Simulation summary

Compound; Symmetry; Case; Theory; Cell volume per atom [Å³ per atom]; lab value
FeRh2S4; P-1; +2% uniaxial strain along [001]; PET-OMat-S (machine-learned potential); 16.4; -
Cs2HgSe2; C2/m; -; optPBE-vdW; 44.5; Cs2HgSe2 (Pbam): volume 39.83 Å³/atom (100 K, diffraction)
Ti5Cr; Cmmm; -; MACE-MPA-0 (machine-learned potential); 16.0; -
Fe5PtPd3Ni; P4mm; -1% biaxial strain in the (100) plane; EAM (force field); 12.7; -
IrRhSn4; P4/mmm, #123; -; PET-OMat-S (machine-learned potential); 22.1; -
NaAgBaFeV2O8; P3m1, #156; +1% isotropic strain within the (0001) plane; DFT-HSE06; 13.3; -
Se; R-3m, #166; at 8 GPa; HSE06+D3(BJ); 19.6; Se (P21/c) at ambient pressure: volume 28.47 Å³/atom (173 K, diffraction)
Au3Zn8; C2/m, #12; -; DFT-r2SCAN; 14.8; -
BaIn4P2; C2/m, #12; -; DFT-PBEsol; 25.7; -
Sr4Hf3O10; I4/mmm; -; DFT-PBEsol; 14.2; -
Be6CdHgSe8; F-43m, #216; -; DFT-PBEsol; 19.6; -
BiSb5S2Te7; Cm, #8; -; r2SCAN+D3(BJ); 31.3; -
phi-AgIn2; -; -1.5% axial strain in the [001] direction; PET-MAD-S 1.6 (machine-learned potential); 22.4; unstrained AgIn2 (I4/mcm): volume 22.17 Å³/atom (diffraction)
PtAg3; P63/mmc, #194; input structure: Cmcm, No. 63; SOGGA; 17.5; -
BaSnF6; Fm-3m; -; DFT-PBEsol; 23.5; -
Zr5Sn2C3; R-3m, #166; -; PET-OMAD-S (machine-learned potential); 16.6; -